First-principles data

Q: What does PET-MAD-S 1.6+D3(BJ) (machine-learned potential) give for CsClF2 (C2/m)?
A: The V/N is 28 Å³/atom.

Q: What does DFT (r2SCAN) give for AlZr3C2N2 (P3m1)?
A: The V/N is 14 Å³/atom.

Q: What does DFT (r2SCAN) give for GaSc2Y2N5 (Immm)?
A: The V/N is 12 Å³/atom.

Task: estimate the PET-OMat-S (machine-learned potential) result for TaVCN (P31m).
Answer: V/N 11 Å³/atom

Task: estimate the PET-OMat-S (machine-learned potential) result for InSc2N3 (Pmmm).
Answer: V/N 12 Å³/atom

Q: What does rVV10 give for SnS2 (R-3m)?
A: The V/N is 24 Å³/atom.

Q: What does hybrid DFT (HSE06) give for ScY2Al (P4/mmm)?
A: The V/N is 27 Å³/atom.

Task: estimate the DFT-PBEsol result for PdCoGe4 (R-3m) (biaxially strained by -2% in the (0001) plane).
Answer: V/N 16 Å³/atom

Q: What does hybrid DFT (HSE06) give for SnIn (Pmmn)?
A: The V/N is 27 Å³/atom.

Task: estimate the r²SCAN+SOC result for RhY (P2_1/m).
Answer: V/N 21 Å³/atom
Experiment gives RhY (Pm-3m) a volume of 19.77 Å³/atom (diffraction).

Q: What does MACE-MPA-0 (machine-learned potential) give for AgRhW2 (I4/mmm)?
A: The V/N is 16 Å³/atom.

Q: What does DFT-PBEsol give for SiSn (Cm) (at 1.5 GPa)?
A: The V/N is 26 Å³/atom.

Task: estimate the hybrid DFT (HSE06) result for In2VZr3C2 (P3m1).
Answer: V/N 17 Å³/atom

Q: What does DFT (r2SCAN) give for Sc2AsTe (R-3m)?
A: The V/N is 23 Å³/atom.

Task: estimate the PET-MAD-S 1.6 (machine-learned potential) result for LuHfZr2 (Cmmm).
Answer: V/N 24 Å³/atom

Task: estimate the PET-OMat-S (machine-learned potential) result for AlCu (Pm-3m).
Answer: V/N 13 Å³/atom
Experiment gives AlCu (C2/m) a volume of 14.03 Å³/atom (diffraction).

Q: What does HSE12+SOC give for Na3TeF (Pm-3m)?
A: The V/N is 20 Å³/atom.

Task: estimate the MS-PBEl result for hcp ruthenium metal (P6_3/mmc).
Answer: V/N 13 Å³/atom
As measured, Ru (P63/mmc) has a volume of 13.57 Å³/atom (diffraction).

Q: What does DFT (r2SCAN) give for strontium zincate (R-3m) (biaxially strained by -1.2% in the (0001) plane)?
A: The V/N is 19 Å³/atom.
In experiments on unstrained SrZnO2 (Pnma), the volume is 13.90 Å³/atom (diffraction).

Task: estimate the vdW-DF-cx result for Y2O2BrI (P4mm).
Answer: V/N 21 Å³/atom

Q: What does DFT (r2SCAN) give for Ti2AgAs3 (P-4m2)?
A: The V/N is 17 Å³/atom.

Task: estimate the PET-MAD-S 1.6+D3(BJ) (machine-learned potential) result for Li3PS4 (I-43m).
Answer: V/N 17 Å³/atom

Task: estimate the hybrid DFT (HSE06) result for CuRuNb (P6_3/mmc).
Answer: V/N 14 Å³/atom

Task: estimate the DFT-PBEsol result for Rh2Sn3Pb (Fmm2).
Answer: V/N 20 Å³/atom

Task: estimate the DFT-PBEsol result for Ca2Pd4SiGeP2 (Amm2).
Answer: V/N 17 Å³/atom

Q: What does rVV10 give for Ga2FeO4 (P-3m1)?
A: The V/N is 12 Å³/atom.

Q: What does r²SCAN+SOC give for La2Lu2PSbBi2 (P2/m)?
A: The V/N is 31 Å³/atom.

Q: What does AM05 give for Pb2CuP3 (Imm2)?
A: The V/N is 25 Å³/atom.

Task: estimate the MS0 result for magnesium boronitride (P4/mmm).
Answer: V/N 11 Å³/atom
As measured, Mg3BN3 (P63/mmc) has a volume of 12.46 Å³/atom (diffraction).

Q: What does PET-OMat-S (machine-learned potential) give for Cd5ZnMgTe7 (Cm)?
A: The V/N is 35 Å³/atom.

Q: What does hybrid DFT (HSE06) give for Cu2WTi3 (P4/mmm)?
A: The V/N is 15 Å³/atom.

Task: estimate the DFT-PBEsol result for CdZnSn2Bi4 (I-4) (at 4.5 GPa).
Answer: V/N 33 Å³/atom